Simulation summary

Calculations on As2O5 (space group P212121) with B3LYP yield a calculated least direct gap of 3.57 eV.
Calculations on Pd$_{2}$Al (space group Pnma) with r²SCAN+D3 yield a lattice constant a of 5.380 Å, a lattice constant b of 4.057 Å and a lattice constant c of 7.744 Å.
With PBEsol, we obtain for nickel(II) chromite (NiCr$_{2}$O$_{4}$) (space group Fd$\bar{3}$m) an isotropic shear modulus of 37.3 GPa, an isotropic Young's modulus of 105 GPa, an isotropic Poisson's ratio of 0.412, an elastic constant C11 of 230 GPa, an elastic constant C12 of 183 GPa and an elastic constant C13 of 183 GPa. In experiments on it, the C11 is 252 GPa (spinel) and the C12 is 140 GPa (spinel).
Calculations on cubic triiron tetraoxide with BLYP yield a net moment of 0.57 μB per atom. Experiment gives it a saturation moment per atom of 0.571 μB (0 K).
With HSE06, we obtain for BaY2CuO5 (space group Pnma) (on the r2SCAN structure) (remark: on the structure from r²SCAN) an electronic permittivity of 4.18.
With revPBE+D3, we obtain for CrSb2 (space group Pnnm) (remark: D3 may have made this false) a lattice constant a of 5.928 Å, a lattice constant b of 6.786 Å and a lattice constant c of 3.271 Å. Experimentally, CrSb2 (Pnnm) has a = 6.028, b = 6.874, c = 3.272 Å (powder, on the paper's own axes).
With HSE06, we obtain for Ti$_{2}$GaN MAX phase an isotropic shear modulus of 126 GPa, an isotropic Young's modulus of 307 GPa, an isotropic Poisson's ratio of 0.214, an elastic constant C11 of 349 GPa, an elastic constant C12 of 84.6 GPa and an elastic constant C13 of 108 GPa.
Calculations on Ni2ZrSn (space group Fm-3m) with HSEsol yield a volume of 14.9 Å³ per atom. In experiments on it, the volume is 15.38 Å³/atom (diffraction).
With DD-r²SCANH with spin-orbit coupling, we obtain for calcium tantalum oxynitride (CaTaO$_{2}$N) (space group Pmc2$_{1}$) (single point on the r2SCAN geometry) a calculated least direct gap of 3.06 eV. Experimentally, CaTaO2N (perovskite, Pnma) has a band gap of 2.4 eV.
Calculations on bismuth zinc oxyborate (space group Pba2, no. 32) with revTPSS yield a bulk modulus of 99 GPa.
Calculations on hydroxyl topaz (Al$_{2}$SiO$_{4}$(OH)$_{2}$) (space group Pnma) with rVV10 yield an elastic constant C33 of 266 GPa, an elastic constant C44 of 103 GPa and an elastic constant C66 of 92.4 GPa.
Calculations on CuAu-I-type platinum manganese with rev-vdW-DF2 yield a spin moment of Mn of 3.61 μB. In the lab, MnPt (P4/mmm) shows an ordered moment of 4.3 μB (for Mn, neutron diffraction).
Calculations on CePt (space group Cmcm) with PBE yield a volume of 23.7 Å³ per atom. In experiments on it, the volume is 23.78 Å³/atom (diffraction).
Calculations on chromium monosilicide (CrSi) (space group P2$_{1}$3) with r²SCAN0 yield an energy of formation of 0.11 eV per atom. As measured, it has a formation enthalpy of -13.1 kcal/mol (298 K).
With PBEsol, we obtain for almandine (Fe$_{3}$Al$_{2}$Si$_{3}$O$_{12}$) a lattice constant a of 11.485 Å. Measurements on it find a = 11.526 Å (almandine).
With OFR2, we obtain for wolfram (W) (space group Im$\bar{3}$m) a bulk modulus of 327 GPa. Measurements on it find a bulk modulus of 311.5 GPa.
Calculations on bismuthinite (Bi2S3) (space group Pnma) with BEEF-vdW yield an energy of formation of -0.38 eV per atom. Experiment gives Bi2S3 (Pnma) a formation enthalpy of -143 kJ/mol (298 K).
Calculations on rubidium iron molybdate (RbFeMo$_{2}$O$_{8}$) (space group P$\bar{3}$m1) with HSE06+D3 (remark: D3 may have made this false; in its own antiferromagnetic order) yield a net moment of 0.00 μB per atom.
Calculations on chromium germanium carbide MAX phase with HSEsol yield a bulk modulus of 148 GPa. When Cr2GeC (P63/mmc) is measured, the bulk modulus is 182 GPa (MAX phase).
With r²SCAN+rVV10, we obtain for rock salt europous oxide a cohesive energy of 5.74 eV per atom.
With vdW-DF2, we obtain for zirconium silicon sulfide (ZrSiS) (space group P4/nmm) an elastic constant C33 of 131 GPa, an elastic constant C44 of 73.4 GPa and an elastic constant C66 of 96.0 GPa.
With r²SCAN0, we obtain for rock salt calcium monoselenide a static permittivity of 10.3. In the lab, it shows a static permittivity of 7.8.
Calculations on CaC2-type LuC2 (space group I4/mmm) with B3LYP yield an energy of formation of -0.25 eV per atom. In the lab, LuC2 (I4/mmm) shows a formation enthalpy of -117 kJ/mol, or -0.404 eV/atom (298 K).
Calculations on C54-titanium disilicide with optB88-vdW yield a bulk modulus of 134 GPa. Experimentally, it has a bulk modulus of 148.9 GPa (single crystal, Hill average of Nakamura's measured elastic constants).